First-principles data

At the r2SCAN meta-GGA level, BeO2Zn(1 0 0) [Pna21, orthorhombic] shows a surface energy per unit area of 1.20 J/m2.
According to r2SCAN+rVV10, Cu2MnTe2 [F-43m, cubic] has a volume of 21.4 Å3/atom.
According to r2SCAN meta-GGA, DyPd4Si3 [P4/mmm, tetragonal] (remark: 4f moments left out) has a net magnetization of 0.00 μB/atom.
At the r2SCAN meta-GGA level, Ba2Nb5O9 [P4/mmm, tetragonal] shows an elongation of the Wulff polyhedron of 1, a flatness of the crystal's equilibrium form of 1.19, a Wulff area fraction of the main facet family of 40.1 %, a mean surface energy of the equilibrium morphology of 1.35 J/m2, a 5 nm particle formation energy of -2.665 eV atom⁻¹ and a Wadell sphericity of the Wulff polyhedron of 0.88.
At the r2SCAN meta-GGA level, the (20-23) surface of YPt2In [P63/mmc] shows a surface energy per unit area of 1.33 J/m2.
According to r2SCAN meta-GGA, NiIr3Si2 [P21/m] has a density of 14.93 g cm⁻³, a formation energy with respect to competing phases of 59 meV per atom, an E_coh of 6.39 eV atom⁻¹ and a DOS at the Fermi level of 0.53 per eV per atom.
According to RPA on RPBE's orbitals, for r2SCAN's lowest face, cubic perovskite BaNbO3 [Pm-3m] has a RPA surface energy of 1.38 J/m2.
At the HSE06 hybrid DFT level, Ba3In2O6 [I4/mmm, tetragonal] shows a calculated smallest valence-to-conduction band separation at the same k-point of 2.86 eV and a calculated band gap in the presence of spin-orbit coupling of 2.12 eV. Experimentally, it has a band gap of 2.8 eV (tetragonal, powder).